Cu5GePt2 [Pbam, no. 55], (100) slab, film thickness 7.9 Å
functional: HSE
density of states within about 0.2 eV of the Fermi level: 0.202 states/eV per atom

Ag3InMg2 [P-3m1, no. 164], (11-20) slab, film thickness 9.4 Å
functional: GGA-PBEsol
remark: doubtful
density of states within about 0.2 eV of the Fermi level: 0.420 states/eV per atom

1T'-WTe2 [P21/m], sheet, 1 layer
functional: rVV10
density of states within about 0.2 eV of the Fermi level: 0.170 states/eV per atom

Ag3Pd [P6_3/mmc, no. 194]
functional: r²SCAN
density of states within about 0.2 eV of the Fermi level: 0.272 states/eV per atom

C2Ge5Si3 [Imm2, no. 44], (010) slab, film thickness 3.6 Å
functional: GGA-PBEsol
remark: doubtful
density of states within about 0.2 eV of the Fermi level: 0.298 states/eV per atom

C2GaSnZr4 [P-6m2, no. 187], (11-20) slab, film thickness 8.3 Å
functional: HSE
density of states within about 0.2 eV of the Fermi level: 0.448 states/eV per atom

CoNiPd [C2/m, no. 12], (100) slab, film thickness 21.3 Å
functional: r²SCAN
density of states within about 0.2 eV of the Fermi level: 0.838 states/eV per atom
spin polarisation near the Fermi level: -68.41 %
largest spin moment on one atom: 2.152 μB

Al3Cu3Ir2 [P3m1, no. 156], (11-20) slab, film thickness 10.4 Å
functional: BEEF-vdW
density of states within about 0.2 eV of the Fermi level: 0.419 states/eV per atom

Mn2SiTa [Fm-3m, no. 225], (110) slab, film thickness 4.1 Å
functional: HSE
density of states within about 0.2 eV of the Fermi level: 0.248 states/eV per atom
spin polarisation near the Fermi level: -29.15 %
largest spin moment on one atom: 3.275 μB

YZn6Zr5 [Immm, no. 71], (001) slab, film thickness 7.1 Å
functional: WC
density of states within about 0.2 eV of the Fermi level: 1.255 states/eV per atom

Ba2MgSr [P4/mmm, no. 123], (110) slab, film thickness 18.3 Å
functional: MS0
remark: doubtful
density of states within about 0.2 eV of the Fermi level: 1.240 states/eV per atom

Ag2Pd5Sc [I4/mmm, no. 139]
functional: r2SCAN+D3(BJ)
remark: doubtful
density of states within about 0.2 eV of the Fermi level: 0.463 states/eV per atom

NbPdTi2 [P4/mmm, no. 123], (110) slab, film thickness 11.2 Å
functional: HSE
density of states within about 0.2 eV of the Fermi level: 0.869 states/eV per atom

TiNiAl2 [P4/mmm], (110) surface, 4.0 Å film
functional: GGA-PBEsol
density of states within about 0.2 eV of the Fermi level: 0.536 states/eV per atom
spin polarisation near the Fermi level: -11.08 %
largest spin moment on one atom: 0.650 μB

CuMgPd2, (110)-oriented slab, ~11 Å thick, outermost Cu replaced by Au
functional: r²SCAN
density of states within about 0.2 eV of the Fermi level: 0.235 states/eV per atom

NbNiSi2 [P4/nmm, no. 129], (100) slab, film thickness 5.3 Å
functional: TM
density of states within about 0.2 eV of the Fermi level: 0.839 states/eV per atom
largest spin moment on one atom: 0.002 μB

γ′-trinickel aluminide [Pm-3m, no. 221]
functional: HSEsol
density of states within about 0.2 eV of the Fermi level: 0.220 states/eV per atom
spin polarisation near the Fermi level: 10.09 %
largest spin moment on one atom: 0.506 μB
measured: ordered moment = 0.075 μB (cubic Cu3Au type (L1_2), for Ni, magnetisation)

Sc2Se [P6_3/mmc, no. 194]
functional: LDA
density of states within about 0.2 eV of the Fermi level: 1.782 states/eV per atom

Rh2Zr, (100)-oriented slab, ~11 Å thick, outermost Rh replaced by Pt
functional: r²SCAN
density of states within about 0.2 eV of the Fermi level: 0.722 states/eV per atom

HfMgSn2 [R-3m, no. 166], (10-10) slab, film thickness 5.7 Å
functional: r²SCAN
remark: doubtful
density of states within about 0.2 eV of the Fermi level: 0.515 states/eV per atom

CaCu3Mg3 [P6_3/m, no. 176], (0001) slab, film thickness 6.3 Å
functional: r²SCAN
density of states within about 0.2 eV of the Fermi level: 0.505 states/eV per atom

Y4Co4Ga [C2/m], (010) surface, 4.0 Å film
functional: r²SCAN
remark: doubtful
density of states within about 0.2 eV of the Fermi level: 1.110 states/eV per atom

AgTe2Zn [I-42d, no. 122]
functional: GGA-PBEsol
density of states within about 0.2 eV of the Fermi level: 0.625 states/eV per atom

Ni2YZn4 [I4/mmm, no. 139], (100) slab, film thickness 9.5 Å
functional: r2SCAN+rVV10
density of states within about 0.2 eV of the Fermi level: 0.498 states/eV per atom

Fe2GaMn [Immm, no. 71], (010) slab, film thickness 8.0 Å
functional: LDA
density of states within about 0.2 eV of the Fermi level: 1.225 states/eV per atom
spin polarisation near the Fermi level: -15.40 %
largest spin moment on one atom: 3.184 μB

Au3SnSb2 [I4/mmm], (100) surface, 8.0 Å film
functional: HISS
remark: doubtful
density of states within about 0.2 eV of the Fermi level: 0.336 states/eV per atom

O3TiV [P2_1/m, no. 11]
functional: r²SCAN
density of states within about 0.2 eV of the Fermi level: 0.349 states/eV per atom
spin polarisation near the Fermi level: 47.79 %
largest spin moment on one atom: 0.249 μB

InRhZnZr [F-43m, no. 216]
functional: HSE
density of states within about 0.2 eV of the Fermi level: 0.316 states/eV per atom
mean Fermi velocity: 2.951 10⁵ m/s

FeIrRuSi [F-43m, no. 216], (110) slab, film thickness 6.2 Å
functional: GGA-PBEsol
density of states within about 0.2 eV of the Fermi level: 0.919 states/eV per atom
spin polarisation near the Fermi level: -10.17 %
largest spin moment on one atom: 3.065 μB

Ca2Au2Zn, (100) film, about 11 Å thick (on the ordered crystal's own axes), with Sr for the outermost Ca
functional: r²SCAN
remark: doubtful
density of states within about 0.2 eV of the Fermi level: 0.456 states/eV per atom

Ge2Ru3V2 [R3m, no. 160], (11-20) slab, film thickness 4.1 Å
functional: GGA-PBEsol
density of states within about 0.2 eV of the Fermi level: 0.895 states/eV per atom

AgAl5 [P-3m1, no. 164], (10-10) slab, film thickness 7.4 Å
functional: LDA
remark: doubtful
density of states within about 0.2 eV of the Fermi level: 0.364 states/eV per atom